Computed values

Calculations on tetragonal In₃AsP₂ (P4mm) with PET-OMat-S (machine-learned potential) yield a volume per atom of 23.0 Å³/atom. With DFT (LDA), we obtain for rhombohedral HfZrNi₂Sn₂ (R3m) a volume per atom of 18.0 Å³/atom. Calculations on cubic Si₅C₃ (P-43m) with rSCAN yield a volume per atom of 12.5 Å³/atom. With SevenNet-0 (machine-learned potential), we obtain for cubic AuCd₃ (Pm-3m) a volume per atom of 20.6 Å³/atom. In experiments on AuCd3 (P63cm), the volume is 20.38 Å³/atom (diffraction). With DFT (LDA), we obtain for trigonal AlIn₂Ga₃As₆ (P31m) a volume per atom of 23.9 Å³/atom. Calculations on hexagonal GaBNAs (P-6m2) with PBEsol+D3(BJ) yield a volume per atom of 15.3 Å³/atom. With DFT (PBEsol), we obtain for Ca2Au2Pb (P4/mbm) a volume per atom of 24.3 Å³/atom. In experiments on it, the volume is 24.72 Å³/atom (293 K, diffraction). With PET-OMAD-S (machine-learned potential), we obtain for wurtzite ZnSe (P63mc) a volume per atom of 22.4 Å³/atom. Experiment gives ZnSe (P63mc) a volume of 22.39 Å³/atom (diffraction).